When rhombohedral ordered Al₀.₅Ga₀.₅N (space group R3̄m) is calculated with revTPSS (remark: doubtful: it includes the strain energy of another functional's geometry), the energy relative to the P-3m1 order is 5.178 meV/atom.
When hexagonal Ba₅Mg (space group P6̄2m) is calculated with r²SCAN+SOC, the calculated band gap is 0.0 eV.
As measured, unstrained Y2SiO5 (C2/c) has an optical gap of 6.69 eV (8 K). We ran HSE06 on X2-Y2SiO5 (space group C2/c) (+2% biaxial strain in the (001) plane) and found that its calculated band gap is 6.4 eV.
When tetragonal Sr₄PBiS (space group I4mm) (external pressure of 2 GPa) is calculated with r²SCAN, the hole mass (harmonic mean over directions) is 0.518 m_e.
When ST12 Ge is calculated with MS0, the calculated band gap is 0.7 eV.
When Ag9Cu3Sn4 (space group Pm) (-3% biaxial strain in the (010) plane) is calculated with r²SCAN, the volume is 17 Å³/atom.
When β-Li3N (space group P63/mmc) (+4.5% shear strain between [11-20] and [1-100]) is calculated with CHGNet 0.3.0+D3(BJ) (machine-learned potential), the energy relative to the unstrained cell is 1.752 meV/atom and the shear stress is 1.565 GPa.
We ran HSE06 on monoclinic ordered Hf₀.₇₅Zr₀.₂₅PdGe (space group Pm) (biaxially strained by +0.5% in the (001) plane) and found that its volume is 17 Å³/atom.
We ran PBEsol on tetragonal ordered ScRh₂Ga₀.₅Al₀.₅ (space group P4/mmm) and found that its elastic constant C33 is 305.9 GPa, its elastic constant C44 is 92.95 GPa, its Poisson's ratio (Hill average) is 0.284, its longitudinal speed of sound in a polycrystal is 5.990 km/s, its transverse speed of sound in a polycrystal is 3.288 km/s and its elastic Debye temperature is 447.1 K.
We ran r²SCAN on monoclinic ZrTi₂PdNi₃P₄ (space group Pm) and found that its density of states within about 0.4 eV of the Fermi level is 0.399 states/eV per atom.
When PCl5 (space group P4/nmm) is calculated with v2-sregTM, the hole mass (harmonic mean over directions) is 1.947 m_e.
We ran HSE03+SOC on rhombohedral MgPd₄O₈ (space group R3̄m) ([112̄0]–[11̄00] shear strain: +1.2%) (remark: doubtful) and found that its calculated band gap is 0.6 eV.
When tetragonal AlMn (space group P4/mmm) is calculated with WC (remark: not the ground state), the calculated band gap is 0.0 eV.
We ran HSE06 on tetragonal Fe₃PdNi₁₂ (space group P4/mmm) and found that its density of states within about 0.4 eV of the Fermi level is 0.275 states/eV per atom, its spin polarisation near the Fermi level is -38.26 % and its largest spin moment on one atom is 3.534 μB.
When Hf3N2 (space group R-3c) is calculated with LDA (remark: doubtful: it includes the strain energy of another functional's geometry), the formation energy is -1.7 eV/atom.
We ran optB88-vdW on monoclinic ZrSn₂PtSe₈ (space group P2/m) (external pressure of 1 GPa) and found that its calculated smallest direct gap is 0.420 eV.